Computed values

We ran DFT (PBE) on VNbO₄ (No. 119) and found that its electronic DOS in a window of about ±0.2 eV centered on the Fermi energy is 0.528 states/eV per atom, its largest atomic spin magnetic moment is 1.721 μ_B and its energy relative to the Pc phase is 40.87 meV/atom.
We ran WC on ordered Mg₀.₂₅Zn₀.₇₅O (No. 156) and found that its hole effective mass (harmonic mean over directions) is 0.684 m_0.
When ordered Cs₀.₅K₀.₅Fe₂As₂ (No. 65) (-2.25% uniaxial strain along [100]) is calculated with MACE-MPA-0 (machine-learned potential), the mean atomic volume is 21 Å³/atom.
When WSTe (Pm) is calculated with PBE+D3(BJ), the electronic DOS in a window of about ±0.4 eV centered on the Fermi energy is 0.299 states/eV per atom.
When Ti2Nb2VN5 (I4mm) is calculated with BLYP, the mean atomic volume is 10 Å³/atom.
When Ti₂MoAlC₂ (No. 186) is calculated with DFT-LDA, the electronic DOS in a window of about ±0.4 eV centered on the Fermi energy is 0.353 states/eV per atom.
We ran DFT (PBE) on bcc hafnium metal and found that its crystal density is 13.36 g/cm3, its nearest-neighbor distance averaged over all atoms is 3.066 Å, its unit-cell edge length a is 3.540 Å and its minimum pair distance r_min around Hf sites is 3.066 Å. In the lab, it shows a density of 12.61 g/cm³ (bcc, 2273 K) and a = 3.61 Å (β, bcc, above 1995 C).
We ran PET-OMat-S (machine-learned potential) on CsGeI₂Br (No. 25) and found that its ΔE vs. Pmmm order is 11.50 meV/atom.
We ran DFT (PBEsol) on AgCu₅Sn₂ (No. 6) (-2% biaxial strain in the (010) plane) and found that its unit-cell edge length a is 4.772 Å, its cell parameter along the b axis is 4.450 Å, its c is 5.422 Å, its crystal density is 9.563 g/cm3, its nearest-neighbor distance averaged over all atoms is 2.618 Å and its shortest Ag–X distance (X in the first shell) is 2.645 Å.
We ran PET-OMAD-S+D3(BJ) (machine-learned potential) on ordered Sn₀.₅Si₀.₅O₂ (No. 65) (at 5 GPa) and found that its mean atomic volume is 10 Å³/atom.
We ran PBE+D3(BJ) on MoVS2Se2 (P-6m2) and found that its magnetic moment is 0.1 μ_B/atom.
We ran DFT-LDA on GdIr3 (Pm-3m) and found that its magnetic moment is 1.8 μ_B/atom.
When Cd₂ZnCl₆ (No. 12) (-0.8% biaxial strain in the (010) plane) is calculated with DFT-LDA, the average electron effective mass is 0.31 m_0.
We ran DFT-LDA on Fe2PtNi (Pmmm) (+3% biaxial strain in the (010) plane) and found that its electronic DOS in a window of about ±0.2 eV centered on the Fermi energy is 0.748 states/eV per atom, its average Fermi velocity is 3.490 10⁵ m/s, its DOS spin polarization near EF is -55.44 % and its largest atomic spin magnetic moment is 2.692 μ_B.
When Eu2AlGe3 (Pnma) is calculated with PBE+U, the mean atomic volume is 25 Å³/atom.
We ran r2SCAN+D3(BJ) on β-H₂CdO₂ (-0.5% biaxial strain in the (0001) plane) and found that its mean atomic volume is 10 Å³/atom. As measured, unstrained H2CdO2 (Cm) has a volume of 9.85 Å³/atom (diffraction).